According to r2SCAN, Mg2Ag5Zn [Pbam] has a ħω_p (intraband, unscreened) of 8.13 eV, a lowest principal unscreened plasma frequency of 7.95 eV, a first (lowest) plasmon energy of 7.95 eV, a LSPR quality factor −ε′/ε″ (λ = 633 nm) of 1.7, an absorptance averaged over the solar spectrum in the opaque limit of 15 % and a visible light transmittance of a 10 nm film of 34 %.
At the r2SCAN level, CrIr3 [Pm-3m] shows a ħω_p (intraband, unscreened) of 7.50 eV, an absorptance averaged over the solar spectrum in the opaque limit of 32 %, a visible light transmittance of a 10 nm film of 9 % and an average interband contribution to Im(ε) in the 800–2500 nm range of 38.
According to r2SCAN, Li5Sn2 [R-3m] has a ħω_p (intraband, unscreened) of 4.23 eV, a lowest principal unscreened plasma frequency of 3.87 eV, a first (lowest) plasmon energy of 12.22 eV, an absorptance averaged over the solar spectrum in the opaque limit of 54 %, a visible light transmittance of a 10 nm film of 34 % and a bandwidth of hyperbolic dispersion of 0.00 eV.
According to r2SCAN, Mg4Ga [Imma] has a ħω_p (intraband, unscreened) of 6.33 eV, a lowest principal unscreened plasma frequency of 5.98 eV, a first (lowest) plasmon energy of 11.82 eV, a LSPR quality factor −ε′/ε″ (λ = 633 nm) of 1.5, an absorptance averaged over the solar spectrum in the opaque limit of 16 % and a visible light transmittance of a 10 nm film of 15 %.
At the r2SCAN level, La3Cu2Ga7 [R-3m] shows a ħω_p (intraband, unscreened) of 3.75 eV, a lowest principal unscreened plasma frequency of 3.34 eV, a first (lowest) plasmon energy of 13.26 eV, a LSPR quality factor −ε′/ε″ (λ = 633 nm) of 0.08, an absorptance averaged over the solar spectrum in the opaque limit of 37 % and a visible light transmittance of a 10 nm film of 14 %.
At the r2SCAN+U level, Sr2MnCrO6 [Fm-3m] shows a ħω_p (intraband, unscreened) of 1.64 eV, a first (lowest) plasmon energy of 0.79 eV, an above-plasmon transparency window width of 0.41 eV, an absorptance averaged over the solar spectrum in the opaque limit of 77 %, a visible light transmittance of a 10 nm film of 64 % and an average interband contribution to Im(ε) in the 800–2500 nm range of 1.7.
According to r2SCAN, TiPt3 [P63/mmc] has a ħω_p (intraband, unscreened) of 1.86 eV, an absorptance averaged over the solar spectrum in the opaque limit of 39 %, a visible light transmittance of a 10 nm film of 10 %, a bandwidth of hyperbolic dispersion of 0.00 eV and an average interband contribution to Im(ε) in the 800–2500 nm range of 38.
At the r2SCAN level, PtSi2 [Cmce] shows a ħω_p (intraband, unscreened) of 4.38 eV, a lowest principal unscreened plasma frequency of 3.44 eV, a first (lowest) plasmon energy of 20.92 eV, an absorptance averaged over the solar spectrum in the opaque limit of 48 %, a visible light transmittance of a 10 nm film of 30 % and a bandwidth of hyperbolic dispersion of 0.00 eV.
At the r2SCAN level, ScTi2InC [P4/mmm] shows a ħω_p (intraband, unscreened) of 2.81 eV, a lowest principal unscreened plasma frequency of 2.36 eV, a first (lowest) plasmon energy of 14.57 eV, an absorptance averaged over the solar spectrum in the opaque limit of 52 %, a visible light transmittance of a 10 nm film of 20 % and a bandwidth of hyperbolic dispersion of 0.00 eV.
At the r2SCAN level, YMnFeB2 [I-4m2] shows a ħω_p (intraband, unscreened) of 3.21 eV, a lowest principal unscreened plasma frequency of 1.87 eV, a first (lowest) plasmon energy of 18.38 eV, an absorptance averaged over the solar spectrum in the opaque limit of 49 %, a visible light transmittance of a 10 nm film of 31 % and a bandwidth of hyperbolic dispersion of 0.05 eV.
At the r2SCAN level, TiNb2B2 [P4/mbm] shows a ħω_p (intraband, unscreened) of 4.45 eV, a lowest principal unscreened plasma frequency of 4.30 eV, a first (lowest) plasmon energy of 22.20 eV, an absorptance averaged over the solar spectrum in the opaque limit of 43 %, a visible light transmittance of a 10 nm film of 20 % and a bandwidth of hyperbolic dispersion of 0.00 eV.
In the lab, VSi2 (P6222) shows a plasma energy of 2.75 eV (Drude fit to optical constants). According to r2SCAN, VSi2 (vanadium disilicide) [Fddd] has a ħω_p (intraband, unscreened) of 3.17 eV, a lowest principal unscreened plasma frequency of 3.00 eV, a first (lowest) plasmon energy of 21.07 eV, an absorptance averaged over the solar spectrum in the opaque limit of 51 %, a visible light transmittance of a 10 nm film of 21 % and a bandwidth of hyperbolic dispersion of 0.00 eV.
According to r2SCAN, TiTaMn4 [F-43m] has a ħω_p (intraband, unscreened) of 2.84 eV, a first (lowest) plasmon energy of 9.92 eV, an absorptance averaged over the solar spectrum in the opaque limit of 38 %, a visible light transmittance of a 10 nm film of 15 % and an average interband contribution to Im(ε) in the 800–2500 nm range of 50.
According to r2SCAN, Cs2RbZnF6 [Fm-3m] has a ħω_p (intraband, unscreened) of 1.14 eV, a first (lowest) plasmon energy of 0.78 eV, an above-plasmon transparency window width of 0.37 eV, an absorptance averaged over the solar spectrum in the opaque limit of 89 %, a visible light transmittance of a 10 nm film of 95 % and an average interband contribution to Im(ε) in the 800–2500 nm range of 0.46.
According to r2SCAN+rVV10, Ba2Y3Se6 [C2/m] has a ħω_p (intraband, unscreened) of 2.54 eV, a lowest principal unscreened plasma frequency of 2.35 eV, a first (lowest) plasmon energy of 1.11 eV, an above-plasmon transparency window width of 1.94 eV, an absorptance averaged over the solar spectrum in the opaque limit of 76 % and a visible light transmittance of a 10 nm film of 91 %.
According to r2SCAN, Zr3Pt4 [R-3] has a ħω_p (intraband, unscreened) of 2.68 eV, a lowest principal unscreened plasma frequency of 2.39 eV, a first (lowest) plasmon energy of 13.99 eV, an absorptance averaged over the solar spectrum in the opaque limit of 44 %, a visible light transmittance of a 10 nm film of 24 % and a bandwidth of hyperbolic dispersion of 0.00 eV.
According to r2SCAN, Co3AuAl4 [P4/mmm] has a ħω_p (intraband, unscreened) of 5.79 eV, a first (lowest) plasmon energy of 18.83 eV, an absorptance averaged over the solar spectrum in the opaque limit of 46 %, a visible light transmittance of a 10 nm film of 33 %, a bandwidth of hyperbolic dispersion of 0.00 eV and an average interband contribution to Im(ε) in the 800–2500 nm range of 12.
According to r2SCAN, Sr2Au4ZnAl3 [P-4m2] has a ħω_p (intraband, unscreened) of 4.92 eV, a lowest principal unscreened plasma frequency of 3.98 eV, a first (lowest) plasmon energy of 8.44 eV, a LSPR quality factor −ε′/ε″ (λ = 633 nm) of 0.79, an absorptance averaged over the solar spectrum in the opaque limit of 29 % and a visible light transmittance of a 10 nm film of 28 %.
According to r2SCAN, Ti4CrIn3 [P4/mmm] has a ħω_p (intraband, unscreened) of 3.12 eV, a lowest principal unscreened plasma frequency of 1.72 eV, a first (lowest) plasmon energy of 14.05 eV, an absorptance averaged over the solar spectrum in the opaque limit of 47 %, a visible light transmittance of a 10 nm film of 22 % and a bandwidth of hyperbolic dispersion of 0.00 eV.
At the r2SCAN level, La5RuSn2 [Pbam] shows a ħω_p (intraband, unscreened) of 1.99 eV, a lowest principal unscreened plasma frequency of 1.80 eV, a first (lowest) plasmon energy of 12.05 eV, an absorptance averaged over the solar spectrum in the opaque limit of 49 %, a visible light transmittance of a 10 nm film of 26 % and a bandwidth of hyperbolic dispersion of 0.00 eV.
At the r2SCAN level, Mg2Ni3Sn2 [R3m] shows a ħω_p (intraband, unscreened) of 5.14 eV, a lowest principal unscreened plasma frequency of 4.55 eV, a first (lowest) plasmon energy of 14.83 eV, a LSPR quality factor −ε′/ε″ (λ = 633 nm) of 0.33, an absorptance averaged over the solar spectrum in the opaque limit of 41 % and a visible light transmittance of a 10 nm film of 46 %.
At the r2SCAN level, Y3Ni3Zn8 [Immm] shows a ħω_p (intraband, unscreened) of 3.79 eV, a lowest principal unscreened plasma frequency of 2.97 eV, a first (lowest) plasmon energy of 13.56 eV, a LSPR quality factor −ε′/ε″ (λ = 633 nm) of 0.59, an absorptance averaged over the solar spectrum in the opaque limit of 33 % and a visible light transmittance of a 10 nm film of 28 %.
According to r2SCAN, Ta12P7 [P-6] has a ħω_p (intraband, unscreened) of 1.65 eV, a lowest principal unscreened plasma frequency of 1.43 eV, a first (lowest) plasmon energy of 22.04 eV, a LSPR quality factor −ε′/ε″ (λ = 633 nm) of 0.00, an absorptance averaged over the solar spectrum in the opaque limit of 39 % and a visible light transmittance of a 10 nm film of 18 %.
At the r2SCAN+rVV10 level, SrAuBi2 [Cmcm] shows a ħω_p (intraband, unscreened) of 2.83 eV, a lowest principal unscreened plasma frequency of 1.73 eV, a first (lowest) plasmon energy of 11.88 eV, an absorptance averaged over the solar spectrum in the opaque limit of 44 %, a visible light transmittance of a 10 nm film of 24 % and a bandwidth of hyperbolic dispersion of 0.00 eV.